First-principles data

Formula & Symmetry & Theory & Remark & Result & measured \\
\hline
Tl-2212 (Cu$_{2}$CaBa$_{2}$Tl$_{2}$O$_{8}$) & - & HSE06+D3 & in its own antiferromagnetic order & net magnetic moment 0.00 μB/atom & - \\
hexagonal Sn$_{3}$Sc$_{5}$ & P6$_{3}$/mcm & LDA & - & volume 21.9 Å³/atom & volume 22.85 Å³/atom (diffraction) \\
monoclinic CeTl$_{2}$P$_{2}$S$_{7}$ & P2$_{1}$/c & PBE+D3 & D3 may have made this false & net magnetic moment 0.04 μB/atom & - \\
scheelite-type WCaO$_{4}$ & - & r²SCANh & - & elastic constant C33 137 GPa; elastic constant C44 34.7 GPa; elastic constant C66 43.4 GPa & C33 125 GPa (scheelite, single crystal, 298 K), C44 34 GPa (single crystal, 293 K), C66 47.7 GPa (4.2 K, ultrasound velocities) \\
UO & Fm-3m & r²SCAN & - & formation energy -2.56 eV/atom & - \\
CaMgSi & Pnma & revTPSS & - & formation energy -0.49 eV/atom & - \\
hexagonal Mn$_{3}$Ge & - & B3LYP & - & net magnetic moment 1.03 μB/atom & Mn3Ge (D0_22, I4/mmm): saturation moment per atom 0.23 μB (298 K, composition Mn3.4Ge) \\
α-Mg$_{3}$Sb$_{2}$ & - & GGA-PBE & - & formation energy -0.38 eV/atom & formation enthalpy -300.1 kJ/mol \\
Sc3CrO6 & R-3 & r²SCAN & without LO-TO splitting & highest zone-center phonon frequency 697 cm-1 & - \\
ZnS2 & Pa-3 & HSE06 & - & calculated least direct gap 2.97 eV & - \\
iseite (Mo$_{3}$Mn$_{2}$O$_{8}$) & - & r²SCAN0 & - & volume 11.3 Å³/atom & volume 11.50 Å³/atom (diffraction) \\
NdFeO3 & Pnma & revTPSS & in its own antiferromagnetic order; 4f moments left out & net magnetic moment 0.00 μB/atom & - \\